formula, space group, case, theory, remark, calculated band gap [eV], experiment
orthorhombic BaMgS2, Pmmn, -, HISS, -, 3.61, -
tetragonal LiUN2 (001) surface, I41/amd, 8.3 Å film, HSE06, doubtful, 1.86, -
RbCaVI5Cl, P1, -, r2SCAN, -, 0.73, -
BaAl2Ge2, Fmmm, -, optB88-vdW, -, 0.00, -
tetragonal CaNiSiGe2 (100) surface, I4mm, 4.2 Å film, TM, -, 0.00, -
orthorhombic TaMoB (001) surface, Cmcm, 6.3 Å film, HSE06, -, 0.00, -
monoclinic Ba4Au2S4BrCl, P2/m, -, LDA, "doubtful: the cells may differ in a second way, such as a distortion that only some of them made, so their differences needn't come from the stated change", 2.19, -
SrCuO4, P-1, "(001) surface, 6.1 Å film", r2SCAN+D3(BJ), -, 0.00, -
monoclinic La2ZnGa2, C2/m, -, LDA, -, 0.00, -
cubic NbCo2Cu (110) surface, Fm-3m, 10.2 Å film, HSE06, -, 0.00, -
monoclinic Ga3Al2P4Sb, Cm, -, HSE06, doubtful: the result may owe much to the strain of another method's geometry, 0.39, -
orthorhombic KP (potassium monophosphide), P212121, "(100) face, 6.0 Å film", MS-PBEl, -, 1.08, -
tetragonal TaGeSb (100) surface, P4/nmm, 9.3 Å film, HSE06, -, 0.00, -
cubic K2SCl6, Fm-3m, -, DD-r2SCANH, -, 3.89, -
monoclinic VAu (100) surface, P21/m, 5.5 Å film, HSE06, -, 0.00, -
rhombohedral Mn2AuC, R-3m, -, r2SCAN, -, 0.00, -
LaRhNiSnAs, P4/nmm, -, LDA, -, 0.00, -
orthorhombic WRh2Co (100) surface, Ama2, 8.5 Å film, r2SCAN, -, 0.00, -
W8Ru, I4/mmm, "(100) surface, 9.4 Å film", HSE06, -, 0.00, -
LaRu2GeN, Cmcm, -, EV93, -, 0.00, -
tetragonal Mg4CuZn, I422, -, r2SCAN, -, 0.00, -
cubic Ca6SiGeO2, Fm-3m, -, HSE06, -, 0.49, "Ca6SiGeO2 (alloy, Pnma): band gap 0.84 eV (diffuse reflectance)"
monoclinic Cu2CdSiSSe3 (010) surface, Cm, 8.0 Å film, PBEsol, -, 1.36, -
monoclinic Hf3PtSe8, C2/m, -, LDA, -, 0.23, -
tetragonal CaCu9Cd2 (100) surface, P4/mbm, 4.1 Å film, PBEsol, -, 0.00, -
Sb2Se3, P21/m, "(010) surface, 4.0 Å film", HSE06, -, 2.38, "bulk Sb2Se3 (phase not stated): band gap 1.2 eV (direct, approximate value)"
Zr2Pt2GaSb, I-42d, "(110) surface, 6.6 Å film", HSE06, -, 0.00, -
tetragonal SmPtSi, I41md, -, HISS, -, 0.00, -
monoclinic Ga2Te5 (digallium pentatelluride), C2/m, -, rev-vdW-DF2, -, 0.31, "Ga2Te5 (I4/m): smallest direct gap 1.36 eV (film, optical absorption corrected for scattering)"
orthorhombic NbPtGe (010) surface, Pnma, 5.9 Å film, v2-sregTM, -, 0.00, "bulk NbPtGe (Pnma): band gap 0 eV (metallic, no gap)"
Ru4NiSi5, C2/m, -, HSE06, -, 0.00, -
triclinic Pb5Sn2S7 (010) surface, P-1, 13.0 Å film, HSE06, -, 1.35, -